formula, space group, functional, result, measured
Ba3CuGa4, Pmmn, r2SCAN, field gradient Vzz (Cu) -6.81 ×10²¹ V/m²; field gradient's asymmetry (Cu) 0.52; quadrupole coupling size (Cu) 36.2 MHz; highest NQR line (Cu) 18.9 MHz, -
trigonal LiPuSnCl₆, P-31c, r2SCAN+rVV10, site moments (Pu) 4.71 μB, -
monoclinic BaCaNi, P2₁/m, r2SCAN+rVV10, formation energy 0.01 eV per atom, -
cubic LuCu₆O₈, Fm-3m, r2SCAN, net magnetic moment 0.06 μB per atom, -
trigonal KAgSO₄, P31c, r2SCAN, volume 16.2 Å³ per atom, -
orthorhombic BaInAl, Pnma, r2SCAN, mean Bader basin volume (Ba) 29.2 Å³; mean Bader basin volume (In) 34.7 Å³; mean Bader basin volume (Al) 25.8 Å³, -
CsRb2CaCl5, Immm, r2SCAN+rVV10, nearest neighbours (Ca–Cl) 2.61 Å; nearest neighbours (Rb–Cl) 3.20 Å; nearest neighbours (Cs–Cl) 3.79 Å, -
tetragonal TaPd₆Ga, P4/mmm, r2SCAN, mean Bader basin volume (Ta) 12.6 Å³; mean Bader basin volume (Pd) 15.7 Å³; mean Bader basin volume (Ga) 12.6 Å³, -
AgTiO3, P-1, r2SCAN, bulk modulus 113 GPa, -
TiPtCu2Zn, P21/m, r2SCAN, resistivity times mean free path along worst axis 36.3 ×10⁻¹⁶ Ω m², -
trigonal TbDyAg₂O₄, P-3m1, r2SCAN shifted to the HSE06 gap, refractive index at 589 nm (across c) 2.17; refractive index at 589 nm (along c) 2.07, -
trigonal LaYTeO₆, P-31c, r2SCAN, mean Bader charge (La) 2.29 e; mean Bader charge (Y) 2.26 e; mean Bader charge (Te) 3.43 e; mean Bader charge (O) -1.33 e, -
SrPtZn, P4/nmm, r2SCAN, formation energy -0.75 eV per atom, -
tetragonal YNbO₄ (yttrium niobate), I4₁/amd, r2SCAN, calculated least direct gap 4.61 eV, "YNbO4 (C2/c): optical gap = 4.4 eV (at an unstated temperature, from Tauc plots of transmittance, on a single crystal)"
BaCa5Mg4, P4/mmm, r2SCAN, bulk modulus 21 GPa, -
monoclinic SrAg₂FeF₈, P2/m, r2SCAN+U, bulk modulus 42 GPa, -
Hf2NiSi, P21/m, r2SCAN, elastic constant (C46) 8.6 GPa, -
tetragonal SrRhCuSb₂, P4/nmm, r2SCAN, volume 22.3 Å³ per atom, -
tetragonal Ce₄AsTe₃, I4/mmm, r2SCAN+rVV10, net magnetic moment 0.01 μB per atom, -
tetragonal ScTi₂Cu₄, I4/mmm, r2SCAN, unscreened plasma energy of free electrons 3.84 eV; least unscreened plasma energy over polarisations 2.71 eV; lowest plasmon 14.10 eV; plasmonic quality −ε1/ε2 at 633 nm 0.03; sunlight absorbed by an opaque piece 45 %; daylight through a 10 nm film 24 %, -
tetragonal YSc₂ZnO, P4/mmm, r2SCAN, resistivity times mean free path along worst axis 20.9 ×10⁻¹⁶ Ω m², -
tetragonal K₄ScPu₃O₁₂, I4/m, r2SCAN+U, volume 14.8 Å³ per atom, -
Ag4Au4Sb, I4/mmm, r2SCAN, shear modulus 20.0 GPa; Young's modulus 56.6 GPa; Poisson ratio 0.42; density 13.6 g/cm³; hydrostatic bulk modulus 113 GPa; universal anisotropy index 1.7, -
cubic Ca₃AsCl₃, Pm-3m, r2SCAN + SOC, valence split off energy 0.22 eV; valence spin splitting 0.00 meV; valence spin splitting coefficient α 0.00 eV Å; conduction split off energy 0.001 eV; conduction spin splitting 0.00 meV, -
monoclinic Sc₂OSe₂, C2/m, r2SCAN, shear modulus 37.5 GPa; Young's modulus 94.8 GPa; Poisson ratio 0.27; density 4.32 g/cm³; hydrostatic bulk modulus 64.8 GPa; universal anisotropy index 0.61, -
monoclinic Ca₈PtIn₂, C2/m, r2SCAN, states at the Fermi level per eV per atom of its element (Ca 3d) 0.59; states at the Fermi level per eV per atom of its element (Pt 5d) 0.066; states at the Fermi level per eV per atom of its element (In 5s) 0.022; states at the Fermi level per eV per atom of its element (In 5p) 0.85, -
Ta4Ru5In, P4/mmm, r2SCAN, net magnetic moment 0.16 μB per atom, -
monoclinic Co₂TaSe₃, P2₁/m, r2SCAN+rVV10, mean Bader charge (Co) 0.26 e; mean Bader charge (Ta) 1.59 e; mean Bader charge (Se) -0.70 e, -
monoclinic La₈RuAu₂, C2/m, r2SCAN, volume 31.2 Å³ per atom, -
orthorhombic Ba₅Sr₃, Pmm2, r2SCAN, formation energy -0.05 eV per atom, -
monoclinic YMg₂Ga₄, C2/c, r2SCAN, mean Bader charge (Y) 1.64 e; mean Bader charge (Mg) 1.52 e; mean Bader charge (Ga) -1.17 e, -
Yb2Cu(BO3)2, C2/m, r2SCAN, field gradient Vzz (Cu) 13.2 ×10²¹ V/m²; field gradient's asymmetry (Cu) 0.05; quadrupole coupling size (Cu) 70.4 MHz; highest NQR line (Cu) 35.2 MHz; field gradient Vzz (B) 2.73 ×10²¹ V/m²; field gradient's asymmetry (B) 0.16, -